GGA-PBE predicts that trigonal TaNbC (P3m1, no. 156) (uniaxial ε_[1-100] = +2.4%, ε⊥ = 0) has a calculated electronic band gap of 0.00 eV.

PBE+D3(BJ) predicts that hcp silver (P6_3/mmc, no. 194) has an average DOS within approximately ±0.2 eV of the Fermi level of 0.290 states/eV per atom and a mean carrier speed at the Fermi energy of 12.50 10⁵ m/s.

PET-OMat-S (machine-learned potential) predicts that rhombohedral SnBeSe2 (R-3m, no. 166) has a heat of formation of -0.27 eV atom⁻¹.

GGA-PBE gives monoclinic Zr3MoC4 (C2/m, no. 12) (+1.5% [001] uniaxial strain) a calculated electronic band gap of 0.00 eV.

GGA-PBE predicts that monoclinic Ge2ZrTiO8 (P2, no. 3) (-0.75% biaxial strain parallel to (001)) has an atomic volume of 12.0 A^3/atom.

MACE-MPA-0+D3(BJ) (machine-learned potential) gives tetragonal AuI (gold(I) iodide) (P4_2/ncm, no. 138) an atomic volume of 31.6 A^3/atom. In experiments on it, the volume is 32.48 Å³/atom (diffraction).

PET-OMat-S (machine-learned potential) gives In2NP (P3m1) (-0.8% biaxial strain in the (10-10) plane) an E_strained − E_unstrained of 1.239 meV/atom and an average in-plane stress (tensile positive) of -1.156 GPa.

PBE+D3(BJ) predicts that trigonal TiMoS2Se2 (P3m1, no. 156) (in the unit cell of WMoS2Se2) has an average distance from each atom to its closest neighbor of 2.437 Å and an average distance from the Ti site to its 6 nearest neighbors of 2.458 Å.

PBE+D3(BJ) predicts that MgI2O6 (P3) (-1.6% biaxial strain in the (0001) plane) has a calculated electronic band gap of 3.25 eV.

PBE+D3(BJ) gives AlCu (Pmmn) an average DOS within approximately ±0.2 eV of the Fermi level of 0.240 states/eV per atom and a mean carrier speed at the Fermi energy of 8.405 10⁵ m/s.

PET-MAD-S 1.6 (machine-learned potential) gives monoclinic Sn3Ge4Si3 (Cm, no. 8) a Hill shear modulus of 32.16 GPa, a Hill Young's modulus EH of 81.93 GPa, a Poisson's ratio (Hill) of 0.274, a theoretical Vickers hardness (Hv, empirical model) of 4.856 GPa, an isotropic aggregate VP of 4.655 km/s and a polycrystalline shear wave velocity of 2.598 km/s.

GGA-PBEsol gives trigonal Cu3In2AlO6 (P-3m1, no. 164) (+0.5% biaxial strain parallel to (10-10)) (remark: doubtful) a hole effective mass (harmonic mean over directions) of 2.333 m₀.

LDA predicts that PtSe (P42/mmc) (remark: doubtful: it includes the strain energy of another functional's geometry) has a heat of formation of -0.23 eV atom⁻¹.

LDA gives rock-salt aluminum antimonide (Fm-3m, no. 225) a heat of formation of -0.01 eV atom⁻¹. Experiment gives AlSb (zincblende, F-43m) a formation enthalpy of -0.26 eV/atom (300 K).

PBE+D3(BJ) predicts that monoclinic InTe (indium monotelluride) (C2/m, no. 12) has a heat of formation of -0.27 eV atom⁻¹. In experiments on InTe (I4/mcm), the formation enthalpy is -71.2 kJ/mol, or -0.369 eV/atom (298.15 K, direct synthesis in a calorimetric bomb).

GGA-PBE gives orthorhombic Ba3Ti2SnO9 (Cmmm, no. 65) (+2% biaxial strain parallel to (001)) (remark: doubtful) a me* of 1.48 m₀.

PET-OMat-S+D3(BJ) (machine-learned potential) gives trigonal ScLuAl2O6 (P-3m1, no. 164) (shear strain of +0.75% between the [0001] and [1-100] directions) an E_strained − E_unstrained of 0.269 meV/atom and a shear stress of 1.044 GPa.

HSE06@PBE gives cubic CsRbPtCl6 (F-43m, no. 216) (at 3 GPa) a calculated minimum direct energy gap of 3.043 eV.

r²SCAN predicts that tetragonal SiO2 (silica) (P4_12_12, no. 92) (at 4 GPa) has a calculated electronic band gap of 6.67 eV. When SiO2 (amorphous, fused silica) at ambient pressure is measured, the band gap is 8.9 eV.

LDA predicts that monoclinic FeCl2 (ferrous chloride) (C2/m, no. 12) (remark: not the ground state) has a largest atomic spin magnetic moment of 3.401 μ_B. In experiments on FeCl2 (hexagonal, R-3m), the ordered moment is 4.4 μB (for Fe, neutron diffraction).

WC predicts that trigonal CoAg2Cu5 (P3m1, no. 156) (-2.25% [1-100] uniaxial strain) has a magnetization M of 0.20 Bohr magnetons per atom.

vdW-DF2 gives hexagonal SbNbTe4 (P-6m2, no. 187) (-1.2% [1-100] uniaxial strain) an average DOS within approximately ±0.2 eV of the Fermi level of 0.894 states/eV per atom.

GGA-PBE gives cubic Ba2HfTiO6 (Fm-3m, no. 225) a Hill shear modulus of 101.7 GPa, a Hill Young's modulus EH of 251.9 GPa, a second-order elastic constant C11 of 292.9 GPa, a second-order elastic constant C12 of 94.81 GPa and a second-order elastic constant C44 of 103.4 GPa.

CHGNet 0.3.0 (machine-learned potential) predicts that trigonal Ga2AlP3 (P3m1, no. 156) (+2% (0001) biaxial strain, out-of-plane dimension fixed) (remark: without LO-TO splitting) has a highest phonon wavenumber at q = 0 (without LO–TO splitting) of 296 cm^-1.